formula & symmetry & theory & remark & result & experimental value \\
\hline
CoH$_2$Br$_2$ & C2/m & HSE & - & calculated least direct gap 4.00 eV & - \\
ScNbNi$_2$Sn$_2$ & R3m & HSE & - & calculated least direct gap 1.35 eV; calculated band gap with spin-orbit coupling 0.59 eV; calculated least direct gap with spin-orbit coupling 1.33 eV & - \\
C$_{20}$H$_{34}$N$_2$NiO$_4$P$_2$S$_4$ & P$\bar{1}$ & HSE & - & calculated least direct gap 3.68 eV & - \\
copper trifluoride & R$\bar{3}$c & HSE & - & calculated least direct gap 3.83 eV & - \\
Rb3CrNp2S6 & C2/m & HSE & - & calculated least direct gap 1.27 eV & - \\
Zn$_4$P$_6$ON$_{12}$ & I$\bar{4}$3m & HSE & - & calculated least direct gap 4.70 eV; calculated band gap with spin-orbit coupling 4.64 eV & - \\
NbSbF$_{10}$ & P$\bar{1}$ & HSE & - & calculated least direct gap 7.02 eV; calculated band gap with spin-orbit coupling 7.02 eV; calculated least direct gap with spin-orbit coupling 7.02 eV & - \\
TlAlTe$_2$ & I4/mcm & HSE & - & calculated least direct gap 1.01 eV; calculated band gap with spin-orbit coupling 0.80 eV; calculated least direct gap with spin-orbit coupling 0.82 eV & - \\
Li$_2$PdRhF$_8$ & Cmmm & HSE & - & calculated least direct gap 1.97 eV & - \\
Pu(HF2)F2 & Cmcm & HSE & - & calculated least direct gap 3.54 eV & - \\
KLuGeS4 & P21 & r²SCAN+rVV10 & - & calculated least direct gap 2.89 eV & - \\
C$_{12}$H$_{10}$Cl$_2$N$_6$S$_2$Zn & C2/c & HSE & - & calculated least direct gap 3.19 eV; calculated band gap with spin-orbit coupling 2.83 eV & - \\
dysprosium orthoniobate & I4$_1$/a & HSE & 4f levels left out & calculated least direct gap 5.63 eV & DyNbO4 (monoclinic fergusonite, C2/c): band gap = 4.9 eV (powder, 300 K, diffuse reflectance) \\
Fe$_2$BP$_3$O$_{12}$ & P6$_3$/m & HSE & - & calculated least direct gap 4.15 eV & - \\
rhombohedral Li2CdMnF6 & R3 & r²SCAN+U & - & calculated least direct gap 2.97 eV & - \\
UBrClF & R3m & HSE & - & calculated least direct gap 2.73 eV & - \\
C$_{12}$H$_{12}$Br$_2$N$_4$O$_3$ & P2$_1$ & HSE & - & calculated least direct gap 4.40 eV; calculated band gap with spin-orbit coupling 4.39 eV & - \\
Ni$_2$ScSbO$_6$ & R3 & HSE & - & calculated least direct gap 4.50 eV; calculated band gap with spin-orbit coupling 4.45 eV & - \\
YBiO4 & I41/a & HSE & - & calculated least direct gap 2.54 eV; calculated band gap with spin-orbit coupling 2.52 eV; calculated least direct gap with spin-orbit coupling 2.56 eV & - \\
Ca$_2$YSbO$_6$ & R3 & HSE & - & calculated least direct gap 5.88 eV; calculated band gap with spin-orbit coupling 5.63 eV; calculated least direct gap with spin-orbit coupling 5.87 eV & - \\
Th(AsO$_4$)F & C2/m & HSE & - & calculated least direct gap 6.50 eV; calculated band gap with spin-orbit coupling 6.50 eV; calculated least direct gap with spin-orbit coupling 6.50 eV & - \\
Na$_3$Tl$_3$VCl$_8$ & R$\bar{3}$m & r²SCAN+U+rVV10 & - & calculated least direct gap 1.90 eV; calculated band gap with spin-orbit coupling 1.67 eV & - \\
TiOCl$_3$ & P2$_1$ & HSE & - & calculated least direct gap 3.72 eV; calculated band gap with spin-orbit coupling 3.70 eV & - \\
HgGa$_4$As$_4$S & R3m & HSE & - & calculated least direct gap 1.08 eV; calculated band gap with spin-orbit coupling 0.97 eV; calculated least direct gap with spin-orbit coupling 0.97 eV & - \\
RbK2Zn2F7 & I4/mmm & HSE & - & calculated least direct gap 7.84 eV; calculated band gap with spin-orbit coupling 6.65 eV & - \\
CuNbO$_3$F & P$\bar{1}$ & HSE & - & calculated least direct gap 4.20 eV & - \\
GeBi2Po4 & R-3m & HSE & - & calculated least direct gap 0.28 eV; calculated band gap with spin-orbit coupling 0.00 eV & - \\
Mg(HF2)2 & Fddd & HSE & - & calculated least direct gap 9.91 eV; calculated band gap with spin-orbit coupling 9.91 eV & - \\
Li$_2$MgRh$_2$O$_6$ & C2/m & HSE & - & calculated least direct gap 0.86 eV & - \\
Hf$_2$ON$_2$ & C2/m & HSE & - & calculated least direct gap 3.40 eV; calculated band gap with spin-orbit coupling 3.11 eV; calculated least direct gap with spin-orbit coupling 3.40 eV & - \\
ZrVO$_4$ & Cmmm & HSE & - & calculated least direct gap 2.82 eV & - \\
RbPbAsO$_4$ & P2$_1$/m & HSE & - & calculated least direct gap 4.64 eV; calculated band gap with spin-orbit coupling 4.45 eV; calculated least direct gap with spin-orbit coupling 4.45 eV & - \\